Simulation summary

We ran vdW-DF-cx on the Ta-Ni-Al compound Ta2NiAl3 (P63/mmc) (at 20 GPa) and found that its atomic volume is 13.4 A^3/atom.
We ran GGA-PBEsol on BaMgS2O8 (R-3) (+2.4% biaxial strain parallel to (10-10)) and found that its total (electronic + ionic) dielectric constant is 9.3.
When the Ti-Cu compound TiCu2 (P6/mmm) is calculated with r²SCAN, the enthalpy of formation is -0.10 eV/atom.
When Ga3AlN2P2 (R3m) is calculated with r²SCAN, the enthalpy of formation is -0.39 eV/atom.
We ran r²SCAN on the cesium rubidium rhodium chloride Cs2RbRhCl6 (Fm-3m) (+1.5% shear, axes [110] and [001]) and found that its average high-frequency dielectric constant is 2.916 and its directionally averaged long-wavelength refractive index is 1.708.
When BaTiN2 (P4/nmm) is calculated with WC (remark: doubtful), the directionally averaged hole effective mass (harmonic mean) is 0.714 m0.
When NbIn2 (P4/mmm) is calculated with HSE, the computed VBM–CBM gap is 0.00 eV.
We ran r²SCAN on In2Ga3AsSb4 (Imm2) and found that its computed VBM–CBM gap is 0.00 eV.
When Hf2HgI2Br2 (C2/m) is calculated with GGA-PBEsol (remark: doubtful), the directionally averaged hole effective mass (harmonic mean) is 0.888 m0.
When Cs2Ag2ZnHgSe4 (C222) is calculated with rMS-RPBEl, the atomic volume is 29.9 A^3/atom.
When Hg2Zn2TeS3 (Cm) is calculated with GGA-PBEsol, the enthalpy of formation is -0.40 eV/atom.
We ran r²SCAN on the zirconium titanium platinum silicide ZrTi2Pt3Si3 (P3m1) (-1% biaxial strain parallel to (0001)) and found that its atomic volume is 17.4 A^3/atom.
When the Ba-Ca compound Ba3Ca (I4/mmm) (using the Ba3Sr cell parameters) is calculated with r2SCAN+SOC, the N(E) within ~0.2 eV of E_F is 1.756 states/eV per atom and the avg. Fermi velocity v_F is 1.974 10⁵ m/s.
In experiments on Ga2O3 (R-3c), the refractive index is 2.01 (film, 269 nm, at 633 nm, spectroscopic ellipsometry). In experiments on unstrained Ga2O3 (α, corundum, R-3c), the electronic permittivity is 3.69. When corundum-type Ga2O3 (+4.5% strain applied along the [1-100] axis) is calculated with r²SCAN, the wavenumber of the lowest-lying optical phonon at the Brillouin zone centre (negative if imaginary) is 142.4 cm⁻¹, the average high-frequency dielectric constant is 4.081 and the directionally averaged long-wavelength refractive index is 2.020.
When HfTi3P2 (I4mm) is calculated with r²SCAN, the wavenumber of the lowest-lying optical phonon at the Brillouin zone centre (negative if imaginary) is 131.4 cm⁻¹.
We ran PET-OMAD-S (machine-learned potential) on the yttrium osmium silicide YOs2Si2 (I4/mmm) and found that its polycrystalline shear modulus in the Voigt-Reuss-Hill approximation is 78.24 GPa, its Hill-averaged Young's modulus is 201.6 GPa, its Hill-averaged Poisson ratio is 0.288, its polycrystalline longitudinal sound velocity is 4.971 km/s, its aggregate shear-wave velocity V_S is 2.712 km/s and its elastic Debye temperature θ_D is 354.4 K.